1. PdCrCl₆ (space group C2, monoclinic), double counting: following, kelvin: 600: PBEsol+DMFT at 600 K, paramagnetic gap of the paramagnet by DMFT 0.4 eV, paramagnet's largest lasting local moment along one axis by DMFT 3.0 μB
2. NaPdTl (space group Fmmm, orthorhombic): r2SCAN calculated band gap 0.00 eV
3. LuRu2Si2 (space group I4/mmm), (001) surface, another cut: r2SCAN surface energy 1.73 J/m2
4. RbYO₂ (space group R-3m, rhombohedral): r2SCAN+rVV10 volume 16.9 Å³/atom
5. CoMoF₆ (space group R-3, rhombohedral): r2SCAN+U volume 13.3 Å³/atom
6. Na₃Mn(CO₃)As (space group P2₁, monoclinic): r2SCAN volume 15.9 Å³/atom
7. PtAl₂Br₈ (space group C2/m, monoclinic): r2SCAN+rVV10 net magnetic moment 0.00 μB/atom
8. CsKSr2Cl6 (space group Immm): r2SCAN calculated least direct gap 5.89 eV
9. CsTiF₄ (space group P4/mbm, tetragonal): r2SCAN net magnetic moment 0.00 μB/atom
10. CaPdZn (space group Pnma, orthorhombic): r2SCAN formation energy -0.64 eV/atom
11. CsAg₂PS₄ (space group I222, orthorhombic): HSE06 calculated least direct gap 2.56 eV
12. CNSeI (space group Pnma, orthorhombic): r2SCAN net magnetic moment 0.00 μB/atom
13. Na₂La₂Ti₃O₁₀ (space group I4/mmm, tetragonal): PBE density 4.83 g/cm³, energy above competing phases 10 meV/atom, cohesive energy 6.40 eV/atom
14. CsAu3S2 (space group P-3m1): HSEsol calculated band gap 2.66 eV
15. CuBr₂ (space group C2/m, monoclinic): rev-vdW-DF2 net magnetic moment 0.00 μB/atom
16. ZrCoP (space group Pnma, orthorhombic): PBE formation energy -1.18 eV/atom
17. Cs2AuSb (space group Cmcm): PBE calculated band gap 1.13 eV
18. SrScO(BO3) (space group Pnma): r2SCAN, harmonic lowest optical phonon at Γ (negative if imaginary) by r2SCAN 59 cm⁻¹, highest phonon at Γ without the LO shift by r2SCAN 1376 cm⁻¹, lowest phonon among the waves that double the cell (negative if imaginary) by r2SCAN 36 cm⁻¹, most imaginary phonon (negative, or 0 if there is none) by r2SCAN 0 cm⁻¹, top of the phonon spectrum by r2SCAN 1376 cm⁻¹, mean phonon frequency by r2SCAN 450 cm⁻¹
19. SrMgScF₇ (space group Cmc2₁, orthorhombic): r2SCAN+rVV10 volume 14.1 Å³/atom
20. Nb(BF₄)F₄ (space group Imm2, orthorhombic): r2SCAN formation energy -3.17 eV/atom
21. NaRh₂Si₂ (space group I4/mmm, tetragonal): PBEsol density 5.93 g/cm³, states at Fermi level 0.41 per eV per atom
22. SrAl₂O₄ (space group I-4, tetragonal): r2SCAN calculated band gap 5.07 eV; vs measured: SrAl2O4 (P21): optical gap 6.5 eV (onset of fundamental absorption in VUV spectra)
23. Nd3GaO6 (space group Cmc21): r2SCAN volume 14.9 Å³/atom; vs measured: volume 14.77 Å³/atom (diffraction)
24. Ca₂DyPt₇P₃ (space group I-4m2, tetragonal): r2SCAN volume 17.5 Å³/atom
25. Ba₄Co₃O₉ (space group Cm, monoclinic): r2SCAN+U volume 14.3 Å³/atom
26. Rb₃VSe₄ (space group I-43m, cubic): r2SCAN+rVV10 volume 33.9 Å³/atom
27. Mn3V2S8 (space group P-3m1): PBE net magnetic moment 0.63 μB/atom
28. ZrTi2As2 (space group Pnma): r2SCAN volume 17.8 Å³/atom
29. CaMn4Fe3O12 (space group Im-3): r2SCAN+U largest atomic moment 3.23 μB, magnetisation 1.41 T, size of the spin polarisation at Fermi level 100 %, lead of parallel spins over the best other order 34 meV per magnetic atom
30. Ba₂NiRhO₆ (space group Fm-3m, cubic): HSE06 formation energy -1.65 eV/atom
31. CsMg₂Si₂ (space group I4/mmm, tetragonal): r2SCAN volume 25.5 Å³/atom
32. CsPrCdTe₃ (space group Cmcm, orthorhombic): HSE06 (remark: 4f levels left out) calculated band gap 2.22 eV